Calculated properties

Crystal, Symmetry, Method, Volume per atom [Å³ per atom], expt.
Tl₂Sn₂S₃, C2/c, DFT-r2SCAN, 28.7, -
Fe₃ICl₅, P31m, r2SCAN+rVV10, 23.4, -
KLuTe2, R-3m, DFT-HSE06, 34.7, -
NaMnO₂, I4₁/amd, DFT-r2SCAN, 10.6, NaMnO2 (C2/m): volume 10.70 Å³/atom (diffraction)
TaI₄, C2/m, r2SCAN+rVV10, 36.1, -
AgBO₂, I4̄2d, r2SCAN+rVV10, 9.1, -
Rb₂MnTe₂, Ibam, r2SCAN+rVV10, 38.7, volume 39.08 Å³/atom (diffraction)
Ta₄FeP, I422, DFT-r2SCAN, 15.6, -
CrHfTaO₆, Fdd2, DFT-PBE, 12.9, -
Ac₂AgO₄, I4/mmm, DFT-r2SCAN, 16.6, -
LiAgMn₂O₅, C2/m, DFT-PBEsol, 11.6, -
CsBiF₆, R3̄, PBE0, 20.6, volume 18.78 Å³/atom (diffraction)
BaZnPb, P63/mmc, DFT-r2SCAN, 33.0, volume 32.34 Å³/atom (diffraction)
CaCd₃O₄, Cmmm, DFT-r2SCAN, 13.2, -
LaAcNiO4, I4mm, r2SCAN+U+rVV10, 13.9, -
NaCaGaH₆, F4̄3m, DFT-r2SCAN, 10.0, -
RbCdAs, P6₃/mmc, DFT-r2SCAN, 32.3, -
MgMn₂F₆, P4₂/mnm, r2SCAN+U, 12.4, -
Cu₃Co₄MnO₁₂, Im3̄, DFT-r2SCAN, 8.7, -
Li₃LaBi₂, P3̄m1, DFT-r2SCAN, 24.6, "volume 24.06 Å³/atom (200 K, diffraction)"
VCrGeC, P6₃mc, DFT-r2SCAN, 11.9, -
Tl₃TmTeSe₅, Cm, r2SCAN+rVV10, 28.3, -
BeAlBC₂, P2/m, DFT-r2SCAN, 7.2, -
LiSc₆Mg, P6̄m2, DFT-PBE, 23.8, -